Formula & Space group & System & Theory & Result & observed \\
\hline
BaPbO$_{2}$ (barium lead oxide) & R-3m, rhombohedral & - & DFT-PBEsol & elastic stiffness constant C$_{44}$ 11.91 GPa; Poisson's ratio (Voigt–Reuss–Hill average) 0.344; longitudinal sound velocity v$_{l}$ (polycrystalline) 3.170 km s⁻¹; transverse acoustic velocity v$_{T}$ in polycrystalline form 1.545 km s⁻¹; elastic-constant Debye temperature T$_{D}$ 180.4 K & - \\
TiRuNiSi$_{2}$ (titanium ruthenium nickel silicide) & I-4m2, tetragonal & - & PET-OMat-S (machine-learned potential) & elastic stiffness constant C$_{44}$ 53.92 GPa; Poisson's ratio (Voigt–Reuss–Hill average) 0.346; longitudinal sound velocity v$_{l}$ (polycrystalline) 6.403 km s⁻¹; transverse acoustic velocity v$_{T}$ in polycrystalline form 3.106 km s⁻¹; elastic-constant Debye temperature T$_{D}$ 430.3 K & - \\
PdPt intermetallic & P4/mmm, tetragonal & lattice parameters set to NiPt values & EAM (force field) & elastic stiffness constant C$_{44}$ 152.3 GPa; Poisson's ratio (Voigt–Reuss–Hill average) 0.416; longitudinal sound velocity v$_{l}$ (polycrystalline) 5.356 km s⁻¹; transverse acoustic velocity v$_{T}$ in polycrystalline form 2.034 km s⁻¹; elastic-constant Debye temperature T$_{D}$ 295.2 K & - \\
HfNbCN & P3m1, trigonal & - & PET-OMat-S (machine-learned potential) & elastic stiffness constant C$_{44}$ 65.52 GPa; Poisson's ratio (Voigt–Reuss–Hill average) 0.300; longitudinal sound velocity v$_{l}$ (polycrystalline) 6.197 km s⁻¹; transverse acoustic velocity v$_{T}$ in polycrystalline form 3.314 km s⁻¹; elastic-constant Debye temperature T$_{D}$ 482.0 K & - \\
ordered Hf$_{0.8}$Zr$_{0.2}$N & R-3m, rhombohedral & - & PET-OMat-S (machine-learned potential) & elastic stiffness constant C$_{44}$ 166.9 GPa; Poisson's ratio (Voigt–Reuss–Hill average) 0.270; longitudinal sound velocity v$_{l}$ (polycrystalline) 5.888 km s⁻¹; transverse acoustic velocity v$_{T}$ in polycrystalline form 3.305 km s⁻¹; elastic-constant Debye temperature T$_{D}$ 481.6 K & - \\
YSc$_{4}$N$_{5}$ (yttrium scandium nitride) & I4/m, tetragonal & - & DFT-PBEsol & elastic stiffness constant C$_{44}$ 153.2 GPa; Poisson's ratio (Voigt–Reuss–Hill average) 0.197; longitudinal sound velocity v$_{l}$ (polycrystalline) 9.212 km s⁻¹; transverse acoustic velocity v$_{T}$ in polycrystalline form 5.659 km s⁻¹; elastic-constant Debye temperature T$_{D}$ 815.9 K & - \\
ordered Sc$_{0.5}$Al$_{0.5}$N & P3m1, trigonal & - & SevenNet-0 (machine-learned potential) & elastic stiffness constant C$_{44}$ 56.55 GPa; Poisson's ratio (Voigt–Reuss–Hill average) 0.326; longitudinal sound velocity v$_{l}$ (polycrystalline) 8.663 km s⁻¹; transverse acoustic velocity v$_{T}$ in polycrystalline form 4.404 km s⁻¹; elastic-constant Debye temperature T$_{D}$ 633.1 K & - \\
rock-salt TaC & Fm-3m & - & DFT (LDA) & elastic stiffness constant C$_{44}$ 189.5 GPa; Poisson's ratio (Voigt–Reuss–Hill average) 0.228; longitudinal sound velocity v$_{l}$ (polycrystalline) 6.749 km s⁻¹; transverse acoustic velocity v$_{T}$ in polycrystalline form 4.007 km s⁻¹; elastic-constant Debye temperature T$_{D}$ 599.0 K & C44 = 153 GPa (B1, single crystal, ultrasonics), Poisson's ratio = 0.24 (experiment of Brown et al. 1966), Debye temperature = 590 K (rock salt, powder, calorimetric, specific heat) \\
β′-AgZn & - & - & WC & elastic stiffness constant C$_{44}$ 63.94 GPa; Poisson's ratio (Voigt–Reuss–Hill average) 0.393 & C44 = 54.8 GPa (ultrasonic pulse-echo data of Matsuo 1980) \\
ordered Ba$_{0.8}$Ca$_{0.2}$SnO$_{3}$ & P4/mmm, tetragonal & - & rigid-ion Morse (force field) & elastic stiffness constant C$_{44}$ 90.31 GPa; Poisson's ratio (Voigt–Reuss–Hill average) 0.255; longitudinal sound velocity v$_{l}$ (polycrystalline) 6.349 km s⁻¹; transverse acoustic velocity v$_{T}$ in polycrystalline form 3.642 km s⁻¹; elastic-constant Debye temperature T$_{D}$ 501.9 K & - \\
Zr$_{4}$AlN$_{3}$ (zirconium aluminum nitride) & P6$_{3}$/mmc, hexagonal & - & PET-MAD-S 1.6 (machine-learned potential) & elastic stiffness constant C$_{44}$ 130.3 GPa & - \\
LaGa$_{2}$ intermetallic & P6/mmm, hexagonal & lattice parameters set to YGa$_{2}$ values & MACE-MPA-0 (machine-learned potential) & elastic stiffness constant C$_{44}$ 66.76 GPa; Poisson's ratio (Voigt–Reuss–Hill average) 0.283; longitudinal sound velocity v$_{l}$ (polycrystalline) 4.494 km s⁻¹; transverse acoustic velocity v$_{T}$ in polycrystalline form 2.473 km s⁻¹; elastic-constant Debye temperature T$_{D}$ 296.7 K & - \\